First-principles data

compound; space group; case; theory; remark; result; expt.
α-NaN3; -; under 3 GPa pressure; PBEsol; without LO-TO splitting; highest-frequency Γ mode without LO–TO splitting 2275 1/cm; -
SnP3; R-3m; under 2 GPa pressure; PBE; -; density of states within about 0.2 eV of the Fermi energy 0.234 states/eV per atom; -
hcp Cu; -; -; LDA; -; lowest zone-center optical phonon frequency (negative if imaginary) 116.5 1/cm; -
TaReS3Te; P3m1; -; r²SCAN+D3(BJ)-ATM; -; density of states within about 0.2 eV of the Fermi energy 0.704 states/eV per atom; -
β-HgS; F-43m; -; PBE; doubtful: it includes the strain energy of another functional's geometry; enthalpy of formation -0.2 eV/atom; formation enthalpy = -54.4 kJ/mol (black, 298 K)
Nb2TiN3; I4/mmm; -; revTPSS; -; density of states within about 0.2 eV of the Fermi energy 0.455 states/eV per atom; -
C54-TiSi2; -; +1.5% strain applied along the [010] axis; SevenNet-0 (machine-learned potential); -; cell volume per atom 14 Å3/atom; unstrained TiSi2 (Fddd): volume = 14.14 Å³/atom (diffraction)
RuBiO3; Pm-3m; -; PET-OMat-S (machine-learned potential); -; cell volume per atom 13 Å3/atom; -
In4NPAs2; P1; 54% unlike-species pairs, Cm ordering; r²SCAN; -; "density ρ 5.644 g/cc; mean nearest-neighbor separation 2.385 Å"; -
Bi2TiFeO6; Amm2; -3% biaxial strain parallel to (001); PBE; -; "largest local spin magnetic moment μ_spin 3.381 μB; E_strained − E_unstrained 16.88 meV/atom; ⟨σ_∥⟩ (tension positive) -5.542 GPa"; -
PbTi2SnO6; P4mm; +1.5% biaxial strain parallel to (110); r²SCAN; doubtful; average electron effective mass 1.08 m_0; -
ThSi; P63/mmc; -3% strain applied along the [0001] axis; PBEsol; doubtful; "density of states within about 0.2 eV of the Fermi energy 0.448 states/eV per atom; E_strained − E_unstrained 17.34 meV/atom"; -